Computed values

[HSE06] Cd4Hg3Te7 in C2, no. 5, substitutional S on the Te site (site 5 of 7), substituted fraction x = 1/14: computed maximum gap around the Fermi energy = 0.691 eV, computed occupied-unoccupied gap = 0.691 eV
[BEEF-vdW] Fr2RbLuF6 in Fm-3m, no. 225, substitutional Cl on the F site, substituted fraction x = 1/18: computed maximum gap around the Fermi energy = 5.444 eV, computed occupied-unoccupied gap = 5.444 eV
[sX-LDA] reidite (ZrSiO4) in I41/a, Sb substituting for Zr, 1 in 4: computed maximum gap around the Fermi energy = 2.440 eV, computed occupied-unoccupied gap = 0.333 eV, total magnetization of the cell = 0.997 μB, maximum local spin moment = 0.389 μB; vs lab value: undoped ZrSiO4 (body-centred tetragonal, I41/amd): band gap 6.5 eV (approximate experimental value)
[DD-r2SCANH] NaLaC2O6 in Pmc21, no. 26: computed maximum gap around the Fermi energy = 8.731 eV, computed occupied-unoccupied gap = 8.731 eV
[B1WC] CoBiAsO5 in P-1, no. 2, neutral Co-on-As antisite defect, 32-site supercell (remark: doubtful: the run may have ended in a false, metastable or unconverged electronic or spin state): computed maximum gap around the Fermi energy = 0.773 eV, computed occupied-unoccupied gap = 0.773 eV, total magnetization of the cell = 16 μB, maximum local spin moment = 2.963 μB
[HSEsol] MoO2 in Fm-3m, P substituting for O, 1 in 32: computed maximum gap around the Fermi energy = 1.872 eV, computed occupied-unoccupied gap = 0.000 eV, total magnetization of the cell = 31 μB
[HSE06] BaWO4 in C2/c, no. 15, substitutional Sb on the W site, substituted fraction x = 1/4: computed maximum gap around the Fermi energy = 4.558 eV, computed occupied-unoccupied gap = 0.366 eV, total magnetization of the cell = 1 μB, maximum local spin moment = 0.216 μB
[optB88-vdW] Nb2FePtSn2 in Fdd2, no. 43, substitutional Tl on the Sn site, substituted fraction x = 1/8 (remark: doubtful: the moment doesn't fit the electron count, so bands are partly filled on this k-mesh): computed maximum gap around the Fermi energy = 0.431 eV, computed occupied-unoccupied gap = 0.000 eV
[HSE06] Zn4SSe3 in I-42m, no. 121, neutral Se vacancy (site 2 of 2), 32-site supercell: computed maximum gap around the Fermi energy = 2.441 eV, computed occupied-unoccupied gap = 2.441 eV
[r2SCAN+D3(BJ)] In4Ga4S3Se5 in P3m1: computed maximum gap around the Fermi energy = 0.679 eV, computed occupied-unoccupied gap = 0.679 eV
[r2SCAN] MgAg2TiSe4 in I-4, no. 82, neutral Se vacancy, 32-site supercell: computed maximum gap around the Fermi energy = 1.410 eV, computed occupied-unoccupied gap = 1.410 eV
[WC] KH4F5 in I41/a, no. 88: computed maximum gap around the Fermi energy = 7.620 eV, computed occupied-unoccupied gap = 7.620 eV
[HSE06] Zn3In2Se6 in R3, no. 146, substitutional Sb on the Se site (site 1 of 4), substituted fraction x = 1/18: computed maximum gap around the Fermi energy = 1.225 eV, computed occupied-unoccupied gap = 0.000 eV
[DD-r2SCANH] Sr2ScSbO6 in I4/m, no. 87: computed maximum gap around the Fermi energy = 6.947 eV, computed occupied-unoccupied gap = 6.947 eV
[HSE06] Mg3Y2Si3N8 in Pm, no. 6, neutral Si vacancy (site 2 of 2), 32-site supercell: computed maximum gap around the Fermi energy = 0.794 eV, computed occupied-unoccupied gap = 0.000 eV, total magnetization of the cell = 4 μB, maximum local spin moment = 0.657 μB
[r2SCAN+rVV10] InGa3P3Sb in P3m1, no. 156, substitutional Ge on the Ga site (next to 1 P and 3 Sb), substituted fraction x = 1/12: computed maximum gap around the Fermi energy = 0.208 eV, computed occupied-unoccupied gap = 0.000 eV
[HSE06] NaNbS6 in Cc, no. 9, neutral Na vacancy, 32-site supercell: computed maximum gap around the Fermi energy = 1.550 eV, computed occupied-unoccupied gap = 0.920 eV, total magnetization of the cell = 1 μB, maximum local spin moment = 0.173 μB
[HSE06] Cu3NbSeTe3 in R3m, no. 160: computed maximum gap around the Fermi energy = 1.600 eV, computed occupied-unoccupied gap = 1.600 eV
[TASK] Ga5Al3AsSb7 in Pmm2, no. 25, substitutional Si on the Al site (site 2 of 3), substituted fraction x = 1/6: computed maximum gap around the Fermi energy = 0.891 eV, computed occupied-unoccupied gap = 0.000 eV
[HSE06] BaS3 in Aea2, no. 41, substitutional Se on the S site (5-fold site), substituted fraction x = 1/24: computed maximum gap around the Fermi energy = 2.127 eV, computed occupied-unoccupied gap = 2.127 eV; vs lab value: BaS3 (P-421m): band gap 2.51 eV (nanostructure, diffuse reflectance)
[HSE06] Cd4Zn2SeTe5 in P1, no. 1, substitutional Ag on the Cd site (site 3 of 4), substituted fraction x = 1/8: computed maximum gap around the Fermi energy = 1.135 eV, computed occupied-unoccupied gap = 0.000 eV
[HSE06] LaSF in P-6m2, Cl substituting for F, 1 in 18: computed maximum gap around the Fermi energy = 2.478 eV, computed occupied-unoccupied gap = 2.478 eV; vs lab value: undoped LaSF (tetragonal, PbFCl type, P4/nmm): optical gap 3.0 eV (diffuse reflectance)
[HSE06] PbTi3O7 in P21/m, no. 11, substitutional Ta on the Ti site (site 3 of 3), substituted fraction x = 1/12: computed maximum gap around the Fermi energy = 3.258 eV, computed occupied-unoccupied gap = 0.000 eV
[HSE06] AgCNS in Pnnm, Se substituting for N, 12.5% Se: computed maximum gap around the Fermi energy = 1.943 eV, computed occupied-unoccupied gap = 1.943 eV, total magnetization of the cell = 1 μB, maximum local spin moment = 0.373 μB; vs lab value: AgCNS (C2/c): band gap 3.4 eV (powder, nanostructure, diffuse reflectance)
[HSE06] 6H-Ba4Ta2O9 in P63/m, no. 176: computed maximum gap around the Fermi energy = 5.650 eV, computed occupied-unoccupied gap = 5.650 eV
[WC] Cs3As2Cl9 in P-3m1, K substituting for Cs (site 2 of 2), 16.7% K: computed maximum gap around the Fermi energy = 2.624 eV, computed occupied-unoccupied gap = 2.624 eV
[HSE06] delafossite AgAlO2 in R-3m, no. 166, substitutional Sb on the Al site, substituted fraction x = 1/16: computed maximum gap around the Fermi energy = 2.099 eV, computed occupied-unoccupied gap = 0.000 eV; vs lab value: undoped AgAlO2 (R-3m): optical gap 3.6 eV (powder, diffuse reflectance)
[HSE06] chalcopyrite CdSnP2, substitutional Ni on the Sn site, substituted fraction x = 1/8: computed maximum gap around the Fermi energy = 0.498 eV, computed occupied-unoccupied gap = 0.000 eV; vs lab value: undoped CdSnP2 (chalcopyrite, I-42d): band gap 1.17 eV (298 K, direct)
[r2SCAN] GaAl2Sb3 in Cc, no. 9: computed maximum gap around the Fermi energy = 1.252 eV, computed occupied-unoccupied gap = 1.252 eV
[M06-2X] SnGe7Si4 in Pm, no. 6: computed maximum gap around the Fermi energy = 2.789 eV, computed occupied-unoccupied gap = 2.789 eV
[HSE12s] Pb2SnS2Te in P3m1: computed maximum gap around the Fermi energy = 0.520 eV, computed occupied-unoccupied gap = 0.520 eV
[PBEsol] Mg2Pb2SnS5 in R3m, no. 160, neutral Pb vacancy (site 1 of 2), 30-site supercell: computed maximum gap around the Fermi energy = 0.490 eV, computed occupied-unoccupied gap = 0.490 eV